Simulation summary

AsSb in Cmc2₁, orthorhombic / LDA / computed bandgap: 0.00 eV; vs experiment: AsSb (R3m): band gap 0 eV (metallic, no gap)
NaLiSO in P3m1, trigonal / LAK / cell volume per atom: 16.3 Å^3/atom
Cd₃Ga₂SnO₈ in Cm, monoclinic, under biaxial strain of +1.2% in the (001) plane / LDA / a-axis length: 18.21 Å / unit-cell parameter b: 3.356 Å / unit cell dimension c: 5.809 Å / mass density: 6.827 g/cc / mean nearest-neighbour distance: 2.015 Å / shortest Cd–neighbor distance in the first coordination shell: 2.133 Å
PtNi₃GeSi₃ in Pm, monoclinic / LDA / density of electronic states g(E) within roughly 0.2 eV on either side of the Fermi level: 0.309 states/eV per atom
In₂GaP₂Bi in P3m1, trigonal / r2SCAN+D3(BJ) (remark: doubtful: it includes the strain energy of another functional's geometry) / ΔE_f: -0.24 eV/atom
HfSnS4 in Cmmm / optB88-vdW / density of electronic states g(E) within roughly 0.2 eV on either side of the Fermi level: 0.074 states/eV per atom
Pb5HgSTe5 in Cm / PBEsol / electron effective mass m*: 0.30 m0
zinc-blende BP in F-43m / PBE / electron effective mass m*: 0.31 m0; vs experiment: electron mass 0.67 m_e (zincblende, 300 K)
zinc-blende beryllium selenide in F-43m, cubic, ε_[110] = -2%, uniaxial / GFN1-xTB (tight binding) / strain energy: 3.785 meV atom⁻¹ / tension-positive uniaxial stress: -3.625 GPa
PbTaO₃Se in Amm2, orthorhombic, lattice parameters set to PbRuO₃Se values / PBEsol / density of electronic states g(E) within roughly 0.2 eV on either side of the Fermi level: 0.647 states/eV per atom
LaVO3 in Pm-3m / HSEsol (remark: not the ground state; doubtful) / magnetic moment: 0.40 μB/atom
rock-salt chromium nitride in Fm-3m, cubic / PET-OMat-S (machine-learned potential) (remark: not the ground state) / compression modulus: 201 GPa; vs experiment: bulk modulus 257 GPa (powder, 300 K, synchrotron X-ray diffraction in a large-volume press)
ordered Cd₀.₅Hg₀.₅S in P-4m2, tetragonal / PBEsol / C33: 72.07 GPa / C44: 24.87 GPa / ν_VRH: 0.375 / longitudinal sound velocity v_l (polycrystalline): 3.653 km/s / transverse sound velocity v_t of the polycrystalline aggregate: 1.633 km/s / θ_D from elastic constants: 187.2 K
LiBS₂ (lithium metathioborate) in R3m, rhombohedral, pressure: 6 GPa / PBE / a-axis length: 3.286 Å / unit cell dimension c: 18.16 Å / mass density: 2.402 g/cc / mean nearest-neighbour distance: 1.944 Å / shortest B–neighbor distance in the first coordination shell: 1.754 Å / distance from boron to the furthest atom in its first coordination sphere: 1.754 Å
Sr₂PbTiO₆ in P4mm, tetragonal / LAK / directional harmonic mean hole mass ⟨1/m_h*⟩⁻¹: 1.520 m0
ordered PbS₀.₅Se₀.₅ in P4/mmm, tetragonal, under biaxial strain of -1.2% in the (001) plane / PBEsol / computed E_g (direct): 0.238 eV; vs experiment: unstrained PbS0.5Se0.5 (alloy, Fm-3m): band gap 0.33 eV (300 K)